First-principles data

Lu2MoO6 [C2/c] / hybrid DFT (HSE06) / lattice thermal conductivity along a at 300 K by the Boltzmann equation in HSE06 2.46 W/(m K) / lattice thermal conductivity along b at 300 K by the Boltzmann equation in HSE06 2.04 W/(m K) / lattice thermal conductivity along c at 300 K by the Boltzmann equation in HSE06 2.68 W/(m K) / free path beyond which half of the heat is carried at 300 K by the Boltzmann equation in HSE06 20.8 nm / mean lattice thermal conductivity with one isotope of each element at 300 K by the Boltzmann equation in HSE06 2.33 W/(m K) / share of the heat-carrying phonons' scattering that is by four-phonon collisions at 300 K by the Boltzmann equation in HSE06 6.0 %
SrCa(O2)2 [C2] / hybrid DFT (HSE06) / lattice thermal conductivity along a at 300 K by the Boltzmann equation in HSE06 5.55 W/(m K) / lattice thermal conductivity along b at 300 K by the Boltzmann equation in HSE06 5.34 W/(m K) / lattice thermal conductivity along c at 300 K by the Boltzmann equation in HSE06 4.64 W/(m K) / free path beyond which half of the heat is carried at 300 K by the Boltzmann equation in HSE06 17.6 nm / mean lattice thermal conductivity with one isotope of each element at 300 K by the Boltzmann equation in HSE06 5.27 W/(m K) / share of the heat-carrying phonons' scattering that is by four-phonon collisions at 300 K by the Boltzmann equation in HSE06 10.6 %
Li2AgTaTe4 [P-42m] / hybrid DFT (HSE06) / lattice thermal conductivity along a at 300 K by the Boltzmann equation in HSE06 0.77 W/(m K) / lattice thermal conductivity along b at 300 K by the Boltzmann equation in HSE06 0.77 W/(m K) / lattice thermal conductivity along c at 300 K by the Boltzmann equation in HSE06 3.49 W/(m K) / free path beyond which half of the heat is carried at 300 K by the Boltzmann equation in HSE06 28.1 nm / mean lattice thermal conductivity with one isotope of each element at 300 K by the Boltzmann equation in HSE06 1.69 W/(m K) / share of the heat-carrying phonons' scattering that is by four-phonon collisions in HSE06 at 300 K 24 %
Mg4HgS5 [R3m] / hybrid DFT (HSE06) / lattice thermal conductivity along a at 300 K by the Boltzmann equation in HSE06 11.04 W/(m K) / lattice thermal conductivity along b at 300 K by the Boltzmann equation in HSE06 11.04 W/(m K) / lattice thermal conductivity along c at 300 K by the Boltzmann equation in HSE06 1.63 W/(m K) / free path beyond which half of the heat is carried at 300 K by the Boltzmann equation in HSE06 25.5 nm / mean lattice thermal conductivity with one isotope of each element at 300 K by the Boltzmann equation in HSE06 8.23 W/(m K) / share of the heat-carrying phonons' scattering that is by four-phonon collisions at 300 K by the Boltzmann equation in HSE06 17.0 %
ScHO [R-3m] / hybrid DFT (HSE06) / lattice thermal conductivity along a at 300 K by the Boltzmann equation in HSE06 8.52 W/(m K) / lattice thermal conductivity along b at 300 K by the Boltzmann equation in HSE06 8.52 W/(m K) / lattice thermal conductivity along c at 300 K by the Boltzmann equation in HSE06 6.79 W/(m K) / free path beyond which half of the heat is carried at 300 K by the Boltzmann equation in HSE06 22.5 nm / mean lattice thermal conductivity with one isotope of each element at 300 K by the Boltzmann equation in HSE06 7.95 W/(m K) / share of the heat-carrying phonons' scattering that is by four-phonon collisions at 300 K by the Boltzmann equation in HSE06 6.0 %
AgGa2Si2AsP4 [P21] / hybrid DFT (HSE06) / lattice thermal conductivity along a at 300 K by the Boltzmann equation in HSE06 11.81 W/(m K) / lattice thermal conductivity along b at 300 K by the Boltzmann equation in HSE06 13.50 W/(m K) / lattice thermal conductivity along c at 300 K by the Boltzmann equation in HSE06 11.58 W/(m K) / free path beyond which half of the heat is carried at 300 K by the Boltzmann equation in HSE06 412.9 nm / mean lattice thermal conductivity with one isotope of each element at 300 K by the Boltzmann equation in HSE06 12.36 W/(m K) / share of the heat-carrying phonons' scattering that is by four-phonon collisions at 300 K by the Boltzmann equation in HSE06 6.0 %
Ga3AlN4 [I-42m] / hybrid DFT (HSE06) / lattice thermal conductivity along a at 300 K by the Boltzmann equation in HSE06 123.08 W/(m K) / lattice thermal conductivity along b at 300 K by the Boltzmann equation in HSE06 123.08 W/(m K) / lattice thermal conductivity along c at 300 K by the Boltzmann equation in HSE06 120.81 W/(m K) / free path beyond which half of the heat is carried at 300 K by the Boltzmann equation in HSE06 388.7 nm / mean lattice thermal conductivity with one isotope of each element at 300 K by the Boltzmann equation in HSE06 133.32 W/(m K) / share of the heat-carrying phonons' scattering that is by four-phonon collisions at 300 K by the Boltzmann equation in HSE06 2.5 %
gallium nitride [P42/mnm] / hybrid DFT (HSE06) / lattice thermal conductivity along a at 300 K by the Boltzmann equation in HSE06 141.99 W/(m K) / lattice thermal conductivity along b at 300 K by the Boltzmann equation in HSE06 141.99 W/(m K) / lattice thermal conductivity along c at 300 K by the Boltzmann equation in HSE06 202.07 W/(m K) / free path beyond which half of the heat is carried at 300 K by the Boltzmann equation in HSE06 780.7 nm / mean lattice thermal conductivity with one isotope of each element at 300 K by the Boltzmann equation in HSE06 174.44 W/(m K) / share of the heat-carrying phonons' scattering that is by four-phonon collisions at 300 K by the Boltzmann equation in HSE06 4.5 %; vs measured: GaN (P63mc): thermal conductivity 2 W/(cm K) (single crystal, 1e+18 carriers per cm³, in the basal plane, 298 K, n-type, laser flash), thermal conductivity 2 W/(cm K) (single crystal, 1e+18 carriers per cm³, along c, 298 K, n-type, laser flash)
Mg2FeNb2O8 [C2/c] / hybrid DFT (HSE06) (remark: without scattering by spins) / lattice thermal conductivity along a at 300 K by the Boltzmann equation in HSE06 3.50 W/(m K) / lattice thermal conductivity along b at 300 K by the Boltzmann equation in HSE06 3.96 W/(m K) / lattice thermal conductivity along c at 300 K by the Boltzmann equation in HSE06 5.08 W/(m K) / mean lattice thermal conductivity with one isotope of each element at 300 K by the Boltzmann equation in HSE06 4.19 W/(m K) / lattice thermal conductivity in its best direction at 300 K by the Boltzmann equation in HSE06 5.24 W/(m K)
ScGa2RhO6 [P-1] / hybrid DFT (HSE06) / lattice thermal conductivity along a at 300 K by the Boltzmann equation in HSE06 21.40 W/(m K) / lattice thermal conductivity along b at 300 K by the Boltzmann equation in HSE06 32.43 W/(m K) / lattice thermal conductivity along c at 300 K by the Boltzmann equation in HSE06 23.47 W/(m K) / free path beyond which half of the heat is carried at 300 K by the Boltzmann equation in HSE06 149.8 nm / mean lattice thermal conductivity with one isotope of each element at 300 K by the Boltzmann equation in HSE06 26.13 W/(m K) / share of the heat-carrying phonons' scattering that is by four-phonon collisions at 300 K by the Boltzmann equation in HSE06 3.3 %
AlRhO3 [C2/m] / hybrid DFT (HSE06) / lattice thermal conductivity along a at 300 K by the Boltzmann equation in HSE06 44.14 W/(m K) / lattice thermal conductivity along b at 300 K by the Boltzmann equation in HSE06 108.28 W/(m K) / lattice thermal conductivity along c at 300 K by the Boltzmann equation in HSE06 49.35 W/(m K) / free path beyond which half of the heat is carried at 300 K by the Boltzmann equation in HSE06 132.2 nm / mean lattice thermal conductivity with one isotope of each element at 300 K by the Boltzmann equation in HSE06 68.55 W/(m K) / share of the heat-carrying phonons' scattering that is by four-phonon collisions at 300 K by the Boltzmann equation in HSE06 2.8 %
Sr2Mn2OSe2F2 [I4/mmm] / hybrid DFT (HSE06) (remark: without scattering by spins) / lattice thermal conductivity along a at 300 K by the Boltzmann equation in HSE06 2.02 W/(m K) / lattice thermal conductivity along b at 300 K by the Boltzmann equation in HSE06 2.02 W/(m K) / lattice thermal conductivity along c at 300 K by the Boltzmann equation in HSE06 1.02 W/(m K) / mean lattice thermal conductivity with one isotope of each element at 300 K by the Boltzmann equation in HSE06 1.69 W/(m K) / lattice thermal conductivity in its best direction at 300 K by the Boltzmann equation in HSE06 2.02 W/(m K)
ilmenite zinc metastannate / hybrid DFT (HSE06) / lattice thermal conductivity along a at 300 K by the Boltzmann equation in HSE06 7.26 W/(m K) / lattice thermal conductivity along b at 300 K by the Boltzmann equation in HSE06 7.26 W/(m K) / lattice thermal conductivity along c at 300 K by the Boltzmann equation in HSE06 5.06 W/(m K) / free path beyond which half of the heat is carried at 300 K by the Boltzmann equation in HSE06 40.8 nm / mean lattice thermal conductivity with one isotope of each element at 300 K by the Boltzmann equation in HSE06 6.59 W/(m K) / share of the heat-carrying phonons' scattering that is by four-phonon collisions at 300 K by the Boltzmann equation in HSE06 12.6 %
Lu2Si2O7 [C2/m] / hybrid DFT (HSE06) / lattice thermal conductivity along a at 300 K by the Boltzmann equation in HSE06 11.29 W/(m K) / lattice thermal conductivity along b at 300 K by the Boltzmann equation in HSE06 7.83 W/(m K) / lattice thermal conductivity along c at 300 K by the Boltzmann equation in HSE06 10.23 W/(m K) / free path beyond which half of the heat is carried at 300 K by the Boltzmann equation in HSE06 71.2 nm / mean lattice thermal conductivity with one isotope of each element at 300 K by the Boltzmann equation in HSE06 9.89 W/(m K) / share of the heat-carrying phonons' scattering that is by four-phonon collisions at 300 K by the Boltzmann equation in HSE06 9.6 %; vs measured: thermal conductivity 8.7 W/(m K) (polycrystal, 295 K, steady-state thermoreflectance), thermal conductivity 4.4 W/(m K) (295 K)
MgVO3 [Cmcm] / hybrid DFT (HSE06) (remark: without scattering by spins) / lattice thermal conductivity along a at 300 K by the Boltzmann equation in HSE06 16.09 W/(m K) / lattice thermal conductivity along b at 300 K by the Boltzmann equation in HSE06 12.79 W/(m K) / lattice thermal conductivity along c at 300 K by the Boltzmann equation in HSE06 16.76 W/(m K) / mean lattice thermal conductivity with one isotope of each element at 300 K by the Boltzmann equation in HSE06 15.31 W/(m K) / lattice thermal conductivity in its best direction at 300 K by the Boltzmann equation in HSE06 16.76 W/(m K)
ZnGaGeN3 [P21] / hybrid DFT (HSE06) / lattice thermal conductivity along a at 300 K by the Boltzmann equation in HSE06 63.93 W/(m K) / lattice thermal conductivity along b at 300 K by the Boltzmann equation in HSE06 80.25 W/(m K) / lattice thermal conductivity along c at 300 K by the Boltzmann equation in HSE06 69.63 W/(m K) / free path beyond which half of the heat is carried at 300 K by the Boltzmann equation in HSE06 584.2 nm / mean lattice thermal conductivity with one isotope of each element at 300 K by the Boltzmann equation in HSE06 76.52 W/(m K) / share of the heat-carrying phonons' scattering that is by four-phonon collisions at 300 K by the Boltzmann equation in HSE06 3.0 %